DFT results

At the HSE06 level, a sheet of ordered Hg$_{0.5}$Zn$_{0.5}$Cl$_2$ shows an electron affinity of 4.60 eV.
At the PBEsol level, lanthanum aluminum oxide (Imma) (-1% biaxial strain in the (001) plane) (remark: doubtful) shows a hole mass (harmonic mean over directions) of 1.002 m_e.
At the PBEsol level, Mg$_3$PAs (Pmm2) (+3% biaxial strain in the (001) plane, other dimensions held) shows a calculated band gap of 0.90 eV.
At the CHGNet 0.3.0 (machine-learned potential) level, silver chromium disulfide (P$\bar{3}$m1) shows a volume of 17.5 Å³/atom. Measurements on AgCrS2 (R3m) find a volume of 17.93 Å³/atom (4 K, diffraction).
At the PBEsol level, ZrTiMo4N6 (P-3m1) shows a lattice constant a of 2.864 Å, a lattice constant c of 17.01 Å, a density of 8.344 g/cm³, a mean distance to the nearest neighbour of 2.156 Å, a shortest distance from Ti to its first shell of neighbours of 2.124 Å and a longest distance from Ti to its first shell of neighbours of 2.124 Å.
According to PBE, Na6Cl5I (Cmmm) (+0.5% biaxial strain in the (001) plane) has an electron effective mass of 0.37 m_e.
According to PBE, ordered Ga$_{0.5}$Al$_{1.5}$S$_3$ (R3) (+1.6% biaxial strain in the (0001) plane, other dimensions held) has a static dielectric constant of 20.6.
According to PET-OMat-S (machine-learned potential), a sheet of FeBr2 (on the lattice of CuBr2) (remark: without LO-TO splitting) has a highest zone-center phonon of 236 cm-1.
At the PET-OMAD-S (machine-learned potential) level, Sr2HfZrO6 (P4/mmm) (at 6 GPa) shows a volume of 13.4 Å³/atom.
At the LDA level, Sc$_2$InN$_3$ (P$\bar{3}$m1) (+1% biaxial strain in the (0001) plane) (remark: without LO-TO splitting) shows a highest zone-center phonon of 618 cm-1.
At the HSE06 level, InGa4As5 (Imm2) shows a calculated smallest direct gap of 0.746 eV. In experiments on Ga0.8In0.2As (alloy, F-43m), the band gap is 1.13 eV (film, 300 K, direct, epitaxial single crystal on (100) GaAs, n = 1e17 to 1e18 cm-3, electroreflectance).
At the PBE+U level, CuCr$_2$F$_7$ (C2/c) shows a magnetic moment of 0.00 μB/atom.
At the SCAN level, Mn$_9$InGa$_2$ (P$\bar{6}$2m) (remark: doubtful) shows a magnetic moment of 0.99 μB/atom.
According to rev-vdW-DF2, AgBiSeCl2 (Cmcm) has a formation energy of -0.68 eV/atom.
At the PBE+D3(BJ) level, ordered GaP$_{0.5}$Sb$_{0.5}$ (R3m) shows a volume of 24.3 Å³/atom.
At the WC level, Cd$_2$HgSe$_3$ (Imm2) (remark: doubtful: the gap is so narrow that the bands may be crossed or inverted) shows a calculated band gap of 0.11 eV.